When (NH4)2VOF4 (space group Pna21) is calculated with r²SCAN+U+rVV10, the main component Vzz of the EFG tensor at V is 6.01 ×10²¹ V/m², the V quadrupolar asymmetry parameter ηQ is 0.17, the V quadrupolar coupling magnitude is 7.56 MHz, the highest nuclear quadrupole resonance frequency of vanadium is 1.61 MHz, the main component Vzz of the EFG tensor at O is -1.12 ×10²¹ V/m² and the O quadrupolar asymmetry parameter ηQ is 0.41.

When NaFeF4 (space group P21/c) is calculated with r²SCAN+U, the volume is 12.8 A^3/atom. Experiment gives it a volume of 12.99 Å³/atom (diffraction).